Computed values

| Compound | Space group | Method | Total magnetic moment per atom [μ_B/atom] | observed |
|---|---|---|---|---|
| hexagonal Fe3Sn | P63/mmc, No. 194 | DFT-PBEsol | 1.64 | saturation moment per atom 1.7 μB (single crystal, 2 K, SQUID magnetometry) |